DFT results

As measured, ZnS (phase not stated) has an ionisation energy of 7.5 eV.
Q: What does LDA give for wurtzite ZnS(11-20) (7.7 Å film)?
A: The ionization potential is 6.44 eV.

Q: What does RPBE give for BaSeS<sub>3</sub>(001) in P2<sub>1</sub>/m (6.8 Å film)?
A: The ionization potential is 4.88 eV.

When the (110) surface of InSb (F-43m) is measured, the ionisation energy is 4.84 eV (single crystal, (110) face, 1x1 surface).
Q: What does PBE give for zinc-blende InSb(110) (4.6 Å film)?
A: The ionization potential is 4.73 eV.

Q: What does LDA give for a 2D sheet of InGaSeTe in R3m (3 layers) (remark: doubtful)?
A: The ionization potential is 4.88 eV.

Q: What does PBE+D3(BJ) give for a 2D sheet of TiSn<sub>2</sub>S<sub>6</sub> in C2/m (2 layers)?
A: The ionization potential is 6.37 eV.

Q: What does HSE06@PBE give for GeCSi<sub>4</sub>(110) in P-1 (13.8 Å film) (remark: doubtful: the step to a band edge, which was taken from another method's bands, may not hold here)?
A: The ionization potential is 4.99 eV.

Task: estimate the PBEsol result for the (110) surface of BN in F-43m (3.8 Å film).
Answer: ionization potential 6.27 eV

Task: estimate the r²SCAN result for Ga<sub>2</sub>NP(11-20) in P3m1 (3.5 Å film).
Answer: ionization potential 5.71 eV

In the lab, the (110) surface of GaAs (F-43m) shows an ionisation energy of 5.56 eV ((110) face).
Task: estimate the PBE result for cubic GaAs(110) (10.2 Å film).
Answer: ionization potential 4.94 eV

Q: What does LDA give for HfZrO<sub>4</sub>(010) in Pc (5.0 Å film)?
A: The ionization potential is 7.38 eV.

Task: estimate the PBEsol result for a neutral S vacancy in a sheet of Ga6Te3SeS2 (36-atom cell) (remark: doubtful).
Answer: ionization potential 5.39 eV

Q: What does revPBE+D3 give for a (110) film of AlAs (about 14 Å thick, with P for the outermost As)?
A: The ionization potential is 5.20 eV.

Task: estimate the TPSS result for LaYSc<sub>2</sub>O<sub>6</sub>(010) in Cm (3.5 Å film).
Answer: ionization potential 5.17 eV

Q: What does HSE06 give for Rb<sub>2</sub>PdC<sub>2</sub>(11-20) in P-3m1 (10.9 Å film)?
A: The ionization potential is 2.92 eV.

Q: What does r2SCAN+rVV10 give for a 2D sheet of Pt<sub>2</sub>SSe<sub>3</sub> in P2/m (1 layer)?
A: The ionization potential is 5.02 eV.

Task: estimate the PBE result for Ga<sub>5</sub>P<sub>2</sub>As<sub>3</sub>(11-20) in R3m (5.9 Å film).
Answer: ionization potential 5.03 eV

Task: estimate the PBE+rVV10L result for InN(110) in F-43m (12.5 Å film).
Answer: ionization potential 5.17 eV

Q: What does PBE+D3(BJ) give for a 2D sheet of Janus SnSSe in P3m1 (2 layers) (remark: doubtful)?
A: The ionization potential is 6.36 eV.

Task: estimate the PBE result for the (0001) surface of β-Si3N4 in P63/m (4.4 Å film).
Answer: ionization potential 5.84 eV

Measurements on WS2 (R3m) find an ionisation energy of 5.74 eV (film, 1 layer).
Q: What does HSE03 give for a 2D sheet of WS<sub>2</sub> in P6<sub>3</sub>/mmc (2 layers)?
A: The ionization potential is 5.60 eV.

Task: estimate the r2SCAN+rVV10 result for a 2D sheet of Hf<sub>3</sub>Se<sub>5</sub>Te in R3 (2 layers) (remark: doubtful).
Answer: ionization potential 5.47 eV

Q: What does PBE+D3(BJ) give for the (001) surface of rock-salt CaO in Fm-3m (7.2 Å film)?
A: The ionization potential is 3.60 eV.

Task: estimate the optB88-vdW result for MgZnPI(11-20) in P3m1 (6.4 Å film).
Answer: ionization potential 5.25 eV

Q: What does r2SCAN+SOC give for InGaTe<sub>2</sub>(11-20) in R-3m (4.2 Å film)?
A: The ionization potential is 5.33 eV.